1. ordered Ga0.5Al0.5Sb (space group #25): r2SCAN meta-GGA lowest zone-center optical phonon frequency (negative if imaginary) 47.35 cm^-1
2. BiGaO2S (space group #99): GGA-PBEsol enthalpy of formation -1.3 eV atom⁻¹
3. Ga7PSb6 (space group #119), at the lattice parameters of Al7PSb6: r2SCAN meta-GGA avg. NN distance rNN 2.620 Å, average of the 4 shortest interatomic distances from the Ga site 2.632 Å
4. TiTa2V3N6 (space group #156): WC (remark: doubtful: it includes the strain energy of another functional's geometry) enthalpy of formation -1.6 eV atom⁻¹
5. Na3GaP2O8 (space group #12), at the lattice parameters of Na3InP2O8: HSE06 hybrid DFT calculated bandgap 5.4 eV
6. α-tantalum hemicarbide: BEEF-vdW (remark: without LO-TO splitting) highest Γ-point phonon frequency 644 cm^-1
7. Zr2PdN (space group #160), at the lattice parameters of Ti2PdN: GGA-PBEsol ρ0λ within the basal plane 11.04 10⁻¹⁶ Ω m², c-axis resistivity scaling figure of merit (ρ0λ) 44.31 10⁻¹⁶ Ω m²
8. ordered Zr0.25Ti0.75Te2 (space group #166), uniaxial strain ∥ [1-100]: -1.5%, transverse dimensions constant: r²SCAN+D3(BJ) avg. NN distance rNN 2.777 Å, shortest center-to-vertex distance in the Te coordination polyhedron 2.763 Å, maximum first-shell Te–neighbour separation r_max 2.861 Å
9. indium(I) selenide (In2Se) (space group #164), at the lattice parameters of In2Te: WC density of states within about 0.2 eV of the Fermi energy 0.222 states/eV per atom
10. CaZnCl4 (space group #88): PET-MAD-S 1.6 (machine-learned potential) C44 12.90 GPa, maximum zone-centre vibrational frequency of the computational cell 298.8 cm^-1, Poisson's ratio (Voigt–Reuss–Hill average) 0.332, aggregate compressional wave velocity VP 4.687 km s⁻¹, shear sound speed (polycrystalline) 2.353 km s⁻¹, ΘD (elastic) 274.9 K
11. In3Al3N2As4 (space group #156): rMS-RPBEl enthalpy of formation -0.1 eV atom⁻¹
12. NbPt2 (space group I4/mmm): GAM average volume per atom 17 Å^3/atom [experimental value: NbPt2 (Immm): volume 15.60 Å³/atom (diffraction)]